formula  symmetry  case  theory  remark  result  expt.
rhombohedral Ag2 Br6 Te1  R-3, no. 148  R-3 ordering, 33% unlike pairs  r²SCAN+D3(BJ)  -  formation energy -0.4 eV per atom  -
monoclinic C3 Nb2 Ta2 Ti2  C2/m, no. 12  under biaxial strain of +1.5% in the (001) plane  DFT (r2SCAN)  -  atomic volume 14 Å³ per atom  -
CaIrO3-type magnesium metasilicate  -  under biaxial strain of -3% in the (001) plane  DFT (LDA)  -  theoretical bandgap energy 5.7 eV  unstrained MgSiO3 (enstatite, Pbca): band gap = 8.8 eV (300 K, normal-incidence specular reflectance)
monoclinic Ba2 S2 Se2 Si1  P21/m, no. 11  -  SevenNet-l3i5 (machine-learned potential)  -  atomic volume 30 Å³ per atom  -
monoclinic Mo1 O6 Sr3  C2/m, no. 12  at a pressure of 10 GPa  CAM-B3LYP  -  theoretical bandgap energy 6.9 eV  -
orthorhombic Co4 Ir2 Mo1 Ti1  Amm2, no. 38  -  DFT-PBEsol  -  lowest zone-center optical phonon frequency (negative if imaginary) 114.4 cm^-1  -
orthorhombic ScSi2 (scandium disilicide)  Cmcm, no. 63  -  vdW-DF2  -  theoretical bandgap energy 0.0 eV  -
orthorhombic Hf3 N1 P1  Cmcm, no. 63  -  SevenNet-l3i5 (machine-learned potential)  without LO-TO splitting  highest-frequency Γ mode without LO–TO splitting 524 cm^-1  -
D03 trimanganese silicide  -  under biaxial strain of +0.5% in the (001) plane  DFT-PBEsol  doubtful  ρ_calc 7.399 g cm⁻³; average nearest-neighbour interatomic distance 2.414 Å; distance from silicon to the closest atom in its first coordination shell 2.414 Å; maximum first-shell bond length around silicon 2.414 Å; out-of-plane strain normal to (001) -0.548 %  unstrained Mn3Si (Fm-3m): density = 6.72 g/cm³
monoclinic Al1 Ga1 S1 Se2  Cm, no. 8  Cm ordering, 57% unlike pairs  WC  -  conduction-band effective mass 0.22 mₑ  -
orthorhombic C4H10N2O4  P212121, no. 19  under biaxial strain of -1.5% in the (001) plane  HSE06+D3  -  unit cell dimension a 5.515 Å; unit-cell parameter b 9.383 Å; c-axis length 11.88 Å; ρ_calc 1.622 g cm⁻³; average nearest-neighbour interatomic distance 1.092 Å; distance from hydrogen to the closest atom in its first coordination shell 0.976 Å  C4H10N2O4 (P212121): a = 5.593, b = 9.827, c = 11.808 Å (diffraction, on the paper's own axes)
tetragonal Ga4 Mn1 Ru5  P4/mmm, no. 123  -  MACE-MPA-0 (machine-learned potential)  -  bulk modulus 208 GPa  -
tetragonal Ge (germanium)  P43212, no. 96  -  DFT (LDA)  -  optical absorption threshold at 10 per micron 0.996 eV; R at 589 nm 65.40 %; index of refraction at 589 nm 6.016; imaginary part of the refractive index at 589 nm 4.509; index of refraction at 193 nm 0.773; imaginary part of the refractive index at 193 nm 2.531  Ge (amorphous): refractive index = 4 (long-wavelength limit)
Fe6BSi2  P-62m  -  hybrid DFT (HSE06)  -  density of states within about 0.2 eV of the Fermi energy 0.291 states/eV per atom; spin polarization ratio near the Fermi energy -37.94 %; highest spin moment of any atom 2.735 μ_B  -
Co4AuSn5  P4/mmm  -  DFT-PBEsol  -  net magnetization 0.2 Bohr magnetons per atom  -
hexagonal Al1 Pu1 Rh1  P-62m, no. 189  -  optB88-vdW  not the ground state  density of states within about 0.2 eV of the Fermi energy 2.537 states/eV per atom; spin polarization ratio near the Fermi energy 69.09 %; highest spin moment of any atom 4.981 μ_B  -